1. AlIn₂N₂As in P3m1, no. 156: DFT-PBEsol (remark: doubtful: it includes the strain energy of another functional's geometry) formation energy -0.25 eV per atom
2. tin monotelluride in F4̄3m, no. 216: MS-B86bl formation energy 0.01 eV per atom [measured: SnTe (Fm-3m): formation enthalpy -60.6 kJ/mol (give or take 0.043, at 298 K, by mass spectrometry of the vapour)]